Calculated properties

LaGaOSe2 (#57) by r²SCAN+D3(BJ)-ATM -> conduction-band effective mass 0.73 m0
SrCoSi (#129) by MACE-MPA-0 (machine-learned potential) -> formation energy from the elements -0.46 eV atom⁻¹
fct CoPt, under uniaxial strain of +1% in the [001] direction by revTPSS -> DOS near EF (about ±0.2 eV) 0.909 states/eV per atom, average Fermi velocity 4.328 10⁵ m/s, spin polarization near the Fermi level -58.28 %, max. atomic spin moment ms 1.922 Bohr magnetons, strain-induced change in total energy 0.926 meV/atom, uniaxial stress (tension positive) 2.326 GPa [lab value: CoPt (P4/mmm): ordered moment 1.7 μB (for Co, on a powder)]
IrPTe (Pmn21) by r²SCAN-L -> atomic volume 19.5 Å³ per atom